We ran LDA on neutral Cu on the Pd site (Cu$_\text{Pd}$) (next to 3 Cu, 5 In and 3 Ni) in PdNiCuIn$_2$ [P3m1] (supercell size: 30 atoms) and found that its density of states within about 0.4 eV of the Fermi level is 0.485 states/eV per atom. When CrRu$_2$ (001) [C2/m] (18.1 Å thick film) is calculated with GGA-PBEsol, the mean distance to the nearest neighbour is 2.549 Å, the distance between the film's outermost nuclei is 16.34 Å and the shortest distance between two atoms is 2.498 Å. We ran rMS-RPBEl on a neutral vanadium vacancy (Vac$_\text{V}$) in VMoC [P3m1] (vs. pure elements, 27 atoms/cell) (remark: doubtful: it includes the strain energy of another functional's geometry) and found that its defect formation energy is 4.25 eV. When a neutral Hf vacancy in HfTa3C4 [Cmmm] (32-atom cell, from the pure elements) is calculated with TM (remark: doubtful: it includes the strain energy of another functional's geometry), the defect formation energy is 5.87 eV. We ran r²SCAN+D3(BJ)-ATM on Rb$_2$CuF$_5$ [P4/mmm] and found that its largest spin moment on one atom is 1.156 μB. When La$_5$CoIn [P4/mmm] is calculated with GGA-PBEsol, the density of states within about 0.4 eV of the Fermi level is 1.164 states/eV per atom. We ran vdW-DF3-opt2 on Zr$_2$S$_3$ (11-20) [R-3] (12.3 Å thick film) (remark: doubtful: it includes the strain energy of another functional's geometry) and found that its surface energy is 0.99 J/m². We ran r²SCAN on NpOs$_2$Si$_2$ [I4/mmm] and found that its density of states within about 0.2 eV of the Fermi level is 0.542 states/eV per atom, its spin polarisation near the Fermi level is 14.28 % and its largest spin moment on one atom is 3.571 μB. When a Ga dopant on an Al site (Ga$_\text{Al}$) in YZn$_2$Al$_2$ [I4/mmm] (1 out of 10) is calculated with GGA-PBEsol, the substitution energy is -0.07 eV. When an As dopant on a Ge site (As$_\text{Ge}$) (next to 2 Ge, 3 Si and 5 W) in W$_4$MoGe$_5$Si$_5$ [P1] (1 out of 10) is calculated with r²SCAN, the substitution energy is 0.40 eV. When Sc2AuAl3 [P63/mmc] is calculated with r²SCAN, the density of states within about 0.4 eV of the Fermi level is 0.719 states/eV per atom. When neutral interstitial C (C$_\text{i}$) in SrW$_4$O$_{12}$ [Im-3m] (vs. pure elements, 34 atoms/cell) is calculated with HSE (remark: doubtful: it includes the strain energy of another functional's geometry), the defect formation energy is 10.01 eV. When La$_2$ScZn (110) [P4mm] (10.0 Å thick film) is calculated with r²SCAN, the surface energy is 0.83 J/m². When a Zn dopant on a Sn site (Zn$_\text{Sn}$) in SrSn$_2$ [P-3m1] (1 out of 18) is calculated with r²SCAN+SOC (remark: doubtful: it includes the strain energy of another functional's geometry), the substitution energy is 0.43 eV. We ran r²SCAN on CaAl$_4$ (100) [I4/mmm] (6.4 Å thick film) and found that its mean distance to the nearest neighbour is 2.761 Å, its distance between the film's outermost nuclei is 4.713 Å and its shortest distance between two atoms is 2.579 Å. When La4YSn3 [I4/mcm] is calculated with r²SCAN+SOC, the density of states within about 0.4 eV of the Fermi level is 1.001 states/eV per atom. We ran SevenNet-0 (machine-learned potential) on a N dopant on an O site (N$_\text{O}$) (2-fold site) in IrCu$_2$O$_5$ [C2/c] (1 out of 30) and found that its substitution energy is 3.01 eV. When a neutral I vacancy (V$_\text{I}$) in a sheet of Sc$_2$S$_2$BrI (vs. pure elements, 36 atoms/cell) is calculated with r²SCAN, the defect formation energy is 2.70 eV. In experiments on undoped Zn2TiO4 (cubic inverse spinel, Fd-3m), the optical gap is 3.56 eV (direct Tauc plot, phase assigned within multiphase powder, diffuse reflectance Tauc plot). We ran DD-RSH-CAM on a Mn dopant on a Zn site (Mn$_\text{Zn}$) (4-fold site) in dizinc titanate [P4$_3$22] (1 out of 8) and found that its calculated widest gap near the Fermi level is 5.388 eV, its calculated gap between filled and empty levels is 5.388 eV, its net spin moment of the cell is 5 μB and its largest spin moment on one atom is 4.383 μB. We ran optB88-vdW on Zn$_3$BPO$_7$ [Cm] and found that its calculated band gap is 3.60 eV. We ran DD-r²SCANH on an Y dopant on a Ba site (Y$_\text{Ba}$) in NaBaCoH$_6$ [F-43m] (1 out of 4) (remark: doubtful: differences from other cells or methods may come from unequal k-meshes, smearings or other settings) and found that its calculated widest gap near the Fermi level is 4.841 eV, its net spin moment of the cell is 0.250 μB and its largest spin moment on one atom is 0.064 μB. We ran WC on MgZn$_2$P$_2$ (11-20) [P-3m1] (9.8 Å thick film) (remark: doubtful: it includes the strain energy of another functional's geometry) and found that its surface energy is 0.90 J/m². When Hf$_3$TiN$_2$ [Amm2] is calculated with LDA, the density of states within about 0.4 eV of the Fermi level is 0.470 states/eV per atom. In experiments on undoped Ta2O5 (Amm2), the band gap is 4.0 eV (powder, diffuse reflectance). We ran GGA-PBEsol on an As dopant on an O site (As$_\text{O}$) (site 1 of 3) in ditantalum pentoxide [Pmmn] (dopant: As, 5%) (remark: doubtful) and found that its calculated widest gap near the Fermi level is 0.449 eV.